DFT (PBE) run on cubic RhCuAl2 [Fm-3m] (remark: without LO-TO splitting) finished: ω_max(Γ) = 291 1/cm
DFT-LDA run on hexagonal SiC [P-6m2], -1.5% biaxial strain in the (0001) plane, other dimensions held (remark: without LO-TO splitting) finished: ω_max(Γ) = 1081 1/cm [measured: unstrained SiC (3-layer polytype, F-43m): highest zone-centre phonon = 795 cm⁻¹ (Raman)]
PET-OMAD-S (machine-learned potential) run on tetragonal TiWRhCu [P4mm] (remark: without LO-TO splitting) finished: ω_max(Γ) = 272 1/cm
DFT (PBEsol) run on rhombohedral WTaC [R3m] (remark: without LO-TO splitting) finished: ω_max(Γ) = 694 1/cm